DFT results

Within PET-OMat-S (machine-learned potential), orthorhombic intermetallic KSn (space group Cmcm) is found to have a V/N of 42.2 Å^3/atom. Experimentally, KSn (I41/acd) has a volume of 37.93 Å³/atom (295 K, diffraction).

Li2O (space group Fm-3m) (-3% biaxial strain in the (001) plane) was studied in PBE+D3, where its strain energy equals 10.59 meV per atom and its average of the two in-plane principal stresses (tension taken as positive) equals -7.493 GPa.

NiTi2 (space group P-3m1) was studied in r²SCAN, where its mean density of states in a window of roughly ±0.2 eV centred on E_F equals 1.006 states/eV per atom and its average Fermi velocity equals 3.114 10⁵ m/s.

antifluorite disodium selenide (space group Fm-3m) was studied in PBE+D3, where its electron band mass equals 0.23 m₀.

Within PBEsol, rhombohedral NaNS3 (space group R-3c) is found to have a V/N of 18.3 Å^3/atom.

Within PBE, NbVN2 (space group P-6m2) is found to have a calculated energy band gap of 0.00 eV.

Within LAK, hexagonal cadmium(II) telluride (space group P63/mmc) is found to have a mean density of states in a window of roughly ±0.2 eV centred on E_F of 0.219 states/eV per atom, an average Fermi velocity of 3.251 10⁵ m/s and an energy relative to zinc blende of 262.6 meV per atom.

Within PBEsol, trigonal Al3NP2 (space group P3m1) is found to have a D_calc of 2.579 g/cm^3, an average nearest-neighbor distance of 2.131 Å, a length of lattice vector a of 3.604 Å, a c-axis length of 8.978 Å and a first-shell ⟨d⟩ at the Al site of 2.206 Å.

AlBNP (space group P3m1) (-1% uniaxial strain along [11-20]) was studied in LDA, where its V/N equals 11.2 Å^3/atom.

rhombohedral intermetallic YCu (space group R-3m) was studied in PBEsol, where its length of lattice vector a equals 4.844 Å, its c-axis length equals 5.930 Å, its D_calc equals 6.304 g/cm^3, its average nearest-neighbor distance equals 2.965 Å and its mean interatomic distance between copper and its 8 nearest neighbouring atoms equals 2.966 Å.

cubic titanium monocarbide ((110) biaxial strain, ε = +1.6%) was studied in MEAM (force field), where its strain energy equals 8.256 meV per atom and its average of the two in-plane principal stresses (tension taken as positive) equals 7.496 GPa.

VFeBi (space group F-43m) was studied in PET-OMat-S (machine-learned potential), where its min. optical phonon freq. at Γ (imag. as negative) equals 180.7 cm^-1.

Within PBEsol, cubic magnesium zinc sulfide (Mg3ZnS4) (space group P-43m) is found to have a D_calc of 2.552 g/cm^3, an average nearest-neighbor distance of 2.380 Å, a length of lattice vector a of 5.577 Å, a mean interatomic distance between zinc and its 4 nearest neighbouring atoms of 2.346 Å and a mean interatomic distance between magnesium and its 4 nearest neighbouring atoms of 2.439 Å.

Within PBE, tetragonal ruthenium cobalt silicide (RuCoSi2) (space group P4/mmm) (fixed RuCoAl2 cell) is found to have a Debye temperature Θ_D from the average sound velocity of 376.3 K.

Within LAK, CuAu-ordered GaAlN2 (space group P-4m2) is found to have a V/N of 11.1 Å^3/atom.

orthorhombic TaTiGe2Si2 (space group F222) was studied in r²SCAN, where its formation energy equals -0.37 eV/atom.

Within rSCAN, sphalerite zinc(II) selenide ((001) biaxial strain, ε = -0.8%) is found to have a strain energy of 0.952 meV per atom and an average of the two in-plane principal stresses (tension taken as positive) of -0.685 GPa.

ScInN2 (space group R3m) was studied in vdW-DF-cx (remark: without LO-TO splitting), where its ω_max(Γ) equals 583 cm^-1.

trigonal HfZr2CN2 (space group P-3m1) was studied in PBEsol, where its formation energy equals -1.62 eV/atom.

tetragonal indium aluminum phosphide (In3AlP4) (space group P-4m2) was studied in PBEsol (remark: without LO-TO splitting), where its ω_max(Γ) equals 406 cm^-1.

Within PBEsol, cubic indium aluminum arsenide (InAl3As4) (space group P-43m) is found to have a V/N of 24.1 Å^3/atom.

rhombohedral scandium indium aluminum nitride (Sc2InAlN4) (space group R-3m) was studied in LAK, where its calculated energy band gap equals 2.04 eV.

Within PBEsol, hexagonal yttrium scandium boride (YSc3B8) (space group P6/mmm) is found to have a V/N of 10.4 Å^3/atom.

InAlPAs (space group Pmm2) was studied in r2SCAN+D4, where its V/N equals 23.9 Å^3/atom.